Computed values

1. scheelite LaNbO4, (001) facet, 5.9 Å thick layer: DFT (PBE) theoretical Eg 4.21 eV; vs experiment: LaNbO4 (C2/c): optical gap = 4.35 eV (from a fit that allows for excitons, at an unstated temperature, by diffuse reflectance, on a powder)
2. ICl3F12 (space group Cm): rev-vdW-DF2 ΔE_mix vs. Cmc21 IF3 and Cmc21 ClF3 6.895 meV per atom, hole effective mass (harmonic mean over directions) 3.345 m₀
3. cubic AgCo2Ta (space group Fm-3m, no. 225), (110) facet, 8.5 Å thick layer: DFT (PBE) surface energy γ 1.91 J/m2
4. rhombohedral F6LiP (space group R-3, no. 148), As_P, at a (0001) biaxial strain of +3% (ordered structure's axes), site fraction 1/4: HSE06@PBE theoretical widest band gap in the vicinity of the Fermi level 7.602 eV, theoretical occupied-unoccupied gap 7.602 eV
5. hexagonal BN (space group P-6m2, no. 187), nanosheet, number of layers: 3: HSE06 hybrid DFT valence band maximum below the vacuum level 6.54 eV
6. orthorhombic SiTi (space group Cmmm, no. 65): r2SCAN meta-GGA volume per atom 14.4 A^3/atom
7. orthorhombic MoSi4W (space group Cmmm, no. 65), Vac_Mo×, calculated in a cell of 36 atoms: rSCAN D(E) averaged from about 0.4 eV below to about 0.4 eV above EF 0.123 states/eV per atom
8. trigonal CdSSeZn (space group P3m1, no. 156), N_S, at a (0001) biaxial strain of -1% (ordered structure's axes), site fraction 1/9: DFT (PBE) energy of substitution 3.37 eV
9. rhombohedral Ge2SeTe (space group R3m, no. 160): DFT (PBEsol) Voigt–Reuss–Hill shear modulus 32.40 GPa, E_VRH 79.04 GPa, elastic stiffness constant C11 111.2 GPa, elastic stiffness constant C12 23.45 GPa, elastic stiffness constant C13 28.52 GPa
10. beta-Ga2O3 (space group C2/m): DFT (PBE) lattice parameter a 12.45 angstrom, unit cell dimension b 3.085 angstrom, unit-cell edge length c 5.878 angstrom, density ρ 5.676 g/cc, mean NN distance 1.889 angstrom, angle β between the conventional lattice vectors a and c 103.7 °; vs experiment: a = 12.214, b = 3.037, c = 5.798 Å (beta (monoclinic), on the paper's own axes), density = 5.88 g/cm³ (β, X-ray density)
11. orthorhombic BaI3Rb (space group Pnma, no. 62): DFT (PBEsol) hole effective mass (harmonic mean over directions) 0.924 m₀
12. tetragonal B2Nb3 (space group P4/mbm, no. 127), (100) facet, 6.2 Å thick layer: DFT-LDA D(E) averaged from about 0.2 eV below to about 0.2 eV above EF 0.849 states/eV per atom
13. TiSiC2 (space group R3m), P substituting for C (next to 1 Si and 3 Ti), 1 in 14: PET-OMat-S (machine-learned potential) energy of substitution 0.16 eV
14. orthorhombic Al3As2P (space group Imm2, no. 44): DFT (PBE) (remark: without LO-TO splitting) highest optical phonon frequency at Γ 408 cm^-1
15. α-B3BiO6, Vac_O× (site 2 of 3), calculated in a cell of 30 atoms: PBEsol0 theoretical widest band gap in the vicinity of the Fermi level 4.556 eV, theoretical occupied-unoccupied gap 4.556 eV; vs experiment: undoped B3BiO6 (C2): band gap = 4.55 eV (single crystal)
16. monoclinic Cl5K3Rb2 (space group C2/m, no. 12), (010) facet, 10.7 Å thick layer: DFT (PBE) valence band maximum below the vacuum level 5.49 eV